Simulation summary

- IrIn2O6 (P42/mnm, #136): r²SCAN volume per atom 12.3 Å³ per atom
- Pd9ZnSb2 (P4/mmm): r²SCAN volume per atom 15.7 Å³ per atom
- Be2MgAs2 (P-3m1, #164): r²SCAN volume per atom 15.9 Å³ per atom
- InZn2PN4 (Pmn21, #31): r²SCAN+rVV10 volume per atom 11.4 Å³ per atom
- MoIr3 (P63/mmc): r²SCAN volume per atom 14.4 Å³ per atom [lab value: volume 14.29 Å³/atom (diffraction)]
- SrSb2 (P21/m, #11): r²SCAN+rVV10 volume per atom 31.8 Å³ per atom
- BaCa3Ti4O12 (P4/mmm): r²SCANh volume per atom 11.7 Å³ per atom
- RbZnPO4 (P21): r²SCAN volume per atom 15.3 Å³ per atom
- Al2Ca2S5 (P-3m1, #164): r²SCAN+rVV10 volume per atom 22.3 Å³ per atom
- Lu2(CN2)3 (R32): r²SCAN+rVV10 volume per atom 15.0 Å³ per atom [lab value: volume 15.16 Å³/atom (293 K, diffraction)]
- ScNaS2 (R-3m, #166): r²SCAN volume per atom 20.1 Å³ per atom
- La2Ni4ZnGe3 (P-4m2): r²SCAN volume per atom 17.1 Å³ per atom
- ordered AgGa0.5Al0.5O2 (C2/m, #12): r²SCAN volume per atom 11.5 Å³ per atom
- AlKTe2 (I4/mcm, #140): r²SCAN+rVV10 volume per atom 31.7 Å³ per atom
- K2Ce2S5 (Cmce): r²SCAN+rVV10 volume per atom 25.0 Å³ per atom
- Ag2SbSe3 (C2/m, #12): r²SCAN+rVV10 volume per atom 27.9 Å³ per atom